First-principles data

Q: What does PBE give for SiTa (space group I-4m2)?
A: The N(E) within ~0.2 eV of EF is 0.540 states/eV per atom.

Q: What does rSCAN give for intermetallic AuAl (space group Cmmm)?
A: The N(E) within ~0.2 eV of EF is 0.200 states/eV per atom and the ⟨vF⟩ is 13.67 10⁵ m/s.

Q: What does PBEsol give for intermetallic TiVCu3Cd3 (space group P4mm) (at the lattice parameters of TiVCu3In3)?
A: The N(E) within ~0.2 eV of EF is 0.858 states/eV per atom, the spin polarization around the Fermi energy is -13.68 % and the highest spin moment of any atom is 1.028 μB.

Q: What does rev-vdW-DF2 give for ordered Cd0.5Zn0.5O (space group P4/mmm)?
A: The N(E) within ~0.2 eV of EF is 0.082 states/eV per atom.

Task: estimate the PBEsol result for hexagonal close-packed elemental ruthenium (6 GPa).
Answer: N(E) within ~0.2 eV of EF 0.766 states/eV per atom and ⟨vF⟩ 6.806 10⁵ m/s

Q: What does LDA give for L10 FePt (space group P4/mmm) (+1% biaxial strain in the (001) plane)?
A: The N(E) within ~0.2 eV of EF is 0.706 states/eV per atom, the ⟨vF⟩ is 4.694 10⁵ m/s, the spin polarization around the Fermi energy is -23.24 %, the highest spin moment of any atom is 2.702 μB, the total energy per atom referenced to zero strain is 2.763 meV per atom and the mean in-plane normal stress in the tension-positive convention is 3.543 GPa.
Experiment gives FePt (P4/mmm) an ordered moment of 2.8 μB (for Fe, by neutron diffraction, on a bulk sample).

Task: estimate the r²SCAN+rVV10 result for ZrTaC2 (space group R-3m) (+3.6% shear strain between [0001] and [1-100]).
Answer: N(E) within ~0.2 eV of EF 0.275 states/eV per atom and ⟨vF⟩ 7.593 10⁵ m/s

Q: What does PBE give for CuGaSe2 (space group P4/mmm) (-3% uniaxial strain along [001])?
A: The N(E) within ~0.2 eV of EF is 0.392 states/eV per atom and the ⟨vF⟩ is 7.447 10⁵ m/s.